First-principles data

Task: estimate the r2SCAN+rVV10 result for Ac3Si3F2 (Cmcm).
Answer: volume 22.9 Å³ per atom

Q: What does DFT (r2SCAN) give for TbWC2 (Pnma)?
A: The volume is 13.1 Å³ per atom.

Q: What does DFT (r2SCAN) give for Zr6NiAl2 (P-62m)?
A: The volume is 20.3 Å³ per atom.

Task: estimate the r2SCAN+rVV10 result for SnS (P21/m).
Answer: volume 24.2 Å³ per atom
In the lab, SnS (Pnma) shows a volume of 24.31 Å³/atom (diffraction).

Q: What does DFT (r2SCAN) give for Cs4Na3NbAs4 (P-42m)?
A: The volume is 33.7 Å³ per atom.

Task: estimate the DFT (r2SCAN) result for LaAlN2 (C2/c).
Answer: volume 15.8 Å³ per atom

Task: estimate the DFT (r2SCAN) result for Mg3N2 (R-3c).
Answer: volume 12.0 Å³ per atom

Q: What does r2SCAN+rVV10 give for HgBO2 (C2)?
A: The volume is 16.6 Å³ per atom.

Q: What does DFT (LDA) give for NbSbS2 (R-3m)?
A: The volume is 20.0 Å³ per atom.

Task: estimate the DFT (r2SCAN) result for Ru2PdBe2 (I4/mmm).
Answer: volume 11.4 Å³ per atom

Task: estimate the DFT (r2SCAN) result for TlPb2Ta3O10 (Pmm2).
Answer: volume 15.0 Å³ per atom

Q: What does DFT (r2SCAN) give for YbCu2Si2 (I4/mmm)?
A: The volume is 15.5 Å³ per atom.

Task: estimate the r2SCAN+rVV10 result for BeIBr (Pmm2).
Answer: volume 27.8 Å³ per atom

Task: estimate the DFT (r2SCAN) result for W2ReOs4BeB2 (P2/m).
Answer: volume 12.1 Å³ per atom

Task: estimate the DFT (r2SCAN) result for ZrMo (Pm-3m).
Answer: volume 18.5 Å³ per atom

Task: estimate the r2SCAN+rVV10 result for rocksalt PrP.
Answer: volume 26.3 Å³ per atom
When it is measured, the volume is 25.78 Å³/atom (diffraction).